Simulation summary

* Sr₂ZrTiO₆ (#14), in the Sr₂ZrSnO₆ lattice: HSE06 calculated E_gap 4.02 eV
* Y₂BiO₂ (#139): HSE06 calculated E_gap 0.00 eV; vs lab value: band gap = 0 eV (a metal, no gap)
* CsY₂TlTe₄ (#187), +1.2% (0001) biaxial strain: HSE12 calculated E_gap 1.94 eV
* AlGaO₃ (#15), in the ScGaO₃ lattice: HSE06 calculated E_gap 3.53 eV; vs lab value: AlGaO3 (alloy, R-3c): band gap = 6.45 eV (film, XPS energy-loss onset)